Simulation summary

Formula; Space group; Case; Method; Remark; Highest zone-center phonon [cm⁻¹]; experimental value
BiHf3; Pm-3n; -; WC; without LO-TO splitting; 192; -
Au2HgScSi2; P-6m2; +3% isotropic strain within the (0001) plane; r2SCAN; without LO-TO splitting; 285; -
F2H3Na5; C2/m; -; PET-MAD-S 1.6 (machine-learned potential); without LO-TO splitting; 875; -
Ba2CoGa; R3m; uniaxial [11-20] strain of -0.5%; r2SCAN; without LO-TO splitting; 187; -
ordered SnSe0.75Te0.25; R-3m; +1.5% isotropic strain within the (0001) plane; GAM; without LO-TO splitting; 130; -
ordered Ba0.2Ca0.8Te; C2/m; -4.5% isotropic strain within the (001) plane; PBEsol; without LO-TO splitting; 218; -
ordered TaAl1.5In0.5; Fmmm; -; optB88-vdW; without LO-TO splitting; 336; -
Co5As; Cmmm; -; r2SCAN; "doubtful: it relaxed to a cell whose proportions differ from the given one's by over 8%; without LO-TO splitting"; 267; -
In2La3; I4/mmm; -; r2SCAN; without LO-TO splitting; 109; -
Fr2I6InY; Fm-3m; -; PBEsol; without LO-TO splitting; 160; -
TeS2; P41212; -; PBEsol; without LO-TO splitting; 330; -
As2KRbZn2; P-3m1; -; LDA; without LO-TO splitting; 259; -
Al3AsP2; I-4m2; -; LDA; without LO-TO splitting; 446; -
InTa3; P4/mmm; +1.2% isotropic strain within the (100) plane; PBEsol; without LO-TO splitting; 181; -
GaGe2Y; P4/mmm; -; PBEsol; without LO-TO splitting; 210; -
alpha-PbO2-type germanium oxide; -; shear strain of +3.6% between the [001] and [010] directions; PBEsol; without LO-TO splitting; 788; unstrained GeO2 (rutile-type, P42/mnm): highest zone-centre phonon = 873 cm⁻¹ (300 K, micro-Raman spectroscopy)